Ba2BiSb2 (Immm): calculated and measured properties

Volume: calculated: r2SCAN meta-GGA 37.31 Å³/atom; MACE-MPA-0 (machine-learned potential) 37.38 Å³/atom; optB88-vdW 38.66 Å³/atom; r²SCAN+rVV10 36.57 Å³/atom; HSE06 hybrid DFT 36.85 Å³/atom; DFT (PBE) 37.51 Å³/atom; DFT (PBEsol) 35.48 Å³/atom | expt.: 36.55 Å³/atom (293 K, diffraction)